Calculated properties

GGA-PBEsol predicts that an iron-on-iridium substitution (FeIr) in Ru<sub>3</sub>Ir [P-3m1, no. 164] (12.5% Fe-doped) has a density of states within about 0.4 eV of the Fermi level of 0.860 states/eV per atom, a spin polarisation near the Fermi level of 2.53 %, a net spin moment of the cell of 2.303 μB and a largest spin moment on one atom of 2.233 μB.
r²SCAN predicts that Ga substituting for Sn in SnSiGe2 [Pmn21] (1 in 8) has a density of states within about 0.4 eV of the Fermi level of 0.093 states/eV per atom.
GGA-PBEsol gives the point defect Cu(Mg) in Cs2Mg2Br3I3 [#187] (substitution level 1/6) a net spin moment of the cell of 0.999 μB and a largest spin moment on one atom of 0.349 μB.
GGA-PBEsol predicts that the (0001) VAlO<sub>3</sub> surface [R-3, no. 148] (4.5 Å thick layer) has a density of states within about 0.2 eV of the Fermi level of 0.934 states/eV per atom, a spin polarisation near the Fermi level of 100 % and a largest spin moment on one atom of 1.247 μB.
GGA-PBE gives a neutral phosphorus vacancy (VP) (site 1 of 6) in InGa<sub>5</sub>P<sub>6</sub> [P3m1, no. 156] (periodic cell with 36 atoms) (remark: doubtful) a net spin moment of the cell of 0.250 μB and a largest spin moment on one atom of 0.028 μB.
GGA-PBE gives MgZrO3 [R-3] (remark: doubtful) a formation energy of -3.12 eV/atom.
PET-OMAD-S (machine-learned potential) gives TiSnS<sub>4</sub> [Imma, no. 74] a shear modulus (Hill average) of 26.80 GPa, a Young's modulus (Hill average) of 66.17 GPa, a Poisson's ratio (Hill average) of 0.234, a longitudinal speed of sound in a polycrystal of 4.464 km/s, a transverse speed of sound in a polycrystal of 2.630 km/s and an elastic Debye temperature of 314.2 K.
PET-OMat-S (machine-learned potential) predicts that B3N2P [P3m1] has a shear modulus (Hill average) of 194.1 GPa, a Young's modulus (Hill average) of 462.3 GPa, an elastic constant C11 of 458.2 GPa, an elastic constant C12 of 110.0 GPa, an elastic constant C13 of 118.1 GPa and an elastic constant C33 of 664.1 GPa.
In the lab, LiBr (Fm-3m) shows a band gap of 7.6 eV. HSE06@PBE gives NaCl-type lithium bromide a theoretical smallest direct gap of 6.099 eV.
When GaP (zinc-blende, F-43m) is measured, the surface energy is 1.9 J/m² ((110) face). GGA-PBE predicts that the (11-20) hexagonal gallium phosphide surface (5.7 Å thick layer) (remark: doubtful: it includes the strain energy of another functional's geometry) has a surface energy of 0.72 J/m2.
GGA-PBE predicts that a neutral arsenic-on-phosphorus antisite (AsP) (next to 3 Al and 1 In) in InAl<sub>2</sub>P<sub>2</sub>As [P3m1, no. 156] (relative to the pure elements, supercell of 24 atoms) (remark: doubtful: it includes the strain energy of another functional's geometry) has a formation energy of 0.22 eV.
DFT-LDA predicts that the (100) PdNiGe<sub>2</sub> surface [Pmn2<sub>1</sub>, no. 31] (7.1 Å thick layer) (remark: doubtful: it includes the strain energy of another functional's geometry) has a surface energy of 1.53 J/m2.
DFT-LDA gives the (110) TaMo<sub>4</sub> surface [I4/m, no. 87] (5.0 Å thick layer) a mean distance to the nearest neighbour of 2.529 Å, a distance between the film's outermost nuclei of 3.613 Å and a shortest distance between two atoms of 2.498 Å.
r²SCAN gives the (11-20) surface of EuSrAsI [R3m] (8.9 Å film) a net magnetic moment of 1.75 μB/atom.
DFT-LDA gives NbMoReS<sub>6</sub> [Cm, no. 8] (remark: doubtful: it includes the strain energy of another functional's geometry) a formation energy of -1.05 eV/atom.
MACE-MPA-0 (machine-learned potential) predicts that neutral interstitial hydrogen (H<sub>i</sub>) in zirconia [Pca2<sub>1</sub>, no. 29] (O-rich limit, 24-atom supercell) has a formation energy of 0.38 eV.
Experimentally, MoSSe (P3m1) has an optical gap of 1.68 eV (film, 1 layer, photoluminescence). DFT-LDA gives bulk Janus 2H-MoSSe a theoretical widest gap near the Fermi level of 0.768 eV and a theoretical gap between filled and empty levels of 0.768 eV.
revPBE gives Au<sub>3</sub>In [I4/mmm, no. 139] a density of states within about 0.2 eV of the Fermi level of 0.298 states/eV per atom and a mean Fermi velocity of 10.99 10⁵ m/s.
BLYP predicts that Hf4AuZn [C2/m] has a theoretical band gap of 0.00 eV.
PBE0 gives ZrSnO<sub>4</sub> [I4<sub>1</sub>/a, no. 88] (remark: doubtful: it includes the strain energy of another functional's geometry) an energy of mixing from ZrO2 and SnO2 in the P42/nmc structure of -24.39 meV/atom.
GGA-PBEsol predicts that the (010) Si<sub>2</sub>COS surface [Cc, no. 9] (12.3 Å thick layer) has a surface energy of 1.09 J/m2.
In experiments on GaSe (phase not stated), the ionisation energy is 5.4 eV. revPBE+D3(BJ) gives a sheet of γ-gallium selenide [R3m, no. 160] (layer count 4) (remark: doubtful) an ionization energy of 5.14 eV.
DFT-LDA predicts that Li<sub>2</sub>FeNiO<sub>4</sub> [I-4m2, no. 119] (remark: doubtful) has a density of states within about 0.4 eV of the Fermi level of 0.540 states/eV per atom and a spin polarisation near the Fermi level of -40.09 %.
PET-OMat-S (machine-learned potential) gives TiNi<sub>4</sub>As<sub>2</sub> [P4<sub>2</sub>/mnm, no. 136] a volume of 12.9 Å³/atom.